MACE-MPA-0 (machine-learned potential) predicts that Pb2GaNbO6 (space group P4/mmm) has an elastic constant C44 of 65.08 GPa.
DFT (PBEsol) gives LuScPCl (space group R3m) a density of 6.027 g/cm³, a mean distance to the nearest neighbour of 2.623 Å, a lattice constant a of 3.811 Å, a lattice constant c of 18.81 Å and a mean distance from the Sc site to its 6 nearest neighbours of 2.697 Å.
PET-OMat-S (machine-learned potential) gives ScZrRu3Ni3 (space group P-4m2) (+1.6% uniaxial strain along [110]) an energy relative to the unstrained cell of 1.924 meV/atom and a uniaxial stress, positive in tension of 2.675 GPa.
DFT (PBE) gives SrC₂N₂S₂ (space group C2/c) (-1.6% strain applied along the [010] axis) a volume of 19.9 Å³/atom. Experimentally, unstrained SrC2N2S2 (C2/c) has a volume of 19.12 Å³/atom (diffraction).
DFT (PBEsol) gives K₄ZnP₂ (space group R-3m) ([0001]–[1-100] shear strain: +1.5%) a calculated band gap of 0.94 eV.
mBJ predicts that Mg₄Zn₄S₅Se₃ (space group R3m) has an electron effective mass of 0.30 m_e.
MS2 predicts that TiV (space group P-6m2) has a formation energy of 0.22 eV/atom.
DFT (PBEsol) predicts that BaSrHf₂O₆ (space group P4/mmm) (remark: doubtful) has a hole mass (harmonic mean over directions) of 1.186 m_e.
DFT (r2SCAN) gives Ru₂Rh (space group Cmcm) (biaxial ε∥ = -1%, (100) plane) a volume of 13.4 Å³/atom.
DFT (r2SCAN) predicts that Mo2Pt4NiSi5 (space group Pm) (-1% uniaxial strain along [001]) has a density of states within about 0.4 eV of the Fermi level of 0.440 states/eV per atom, an energy relative to the unstrained cell of 0.914 meV/atom and a uniaxial stress, positive in tension of -1.967 GPa.
PET-MAD-S 1.6 (machine-learned potential) gives Li₂TaNbO₆ (space group R3) (biaxial ε∥ = +2.4%, (0001) plane) an energy relative to the unstrained cell of 12.70 meV/atom and a mean in-plane stress, positive in tension of 7.447 GPa.
DFT (PBEsol) gives bismuth antimonate (space group P-1) (5 GPa) a density of 8.442 g/cm³, a mean distance to the nearest neighbour of 2.021 Å and a shortest distance from Bi to another atom of 2.238 Å.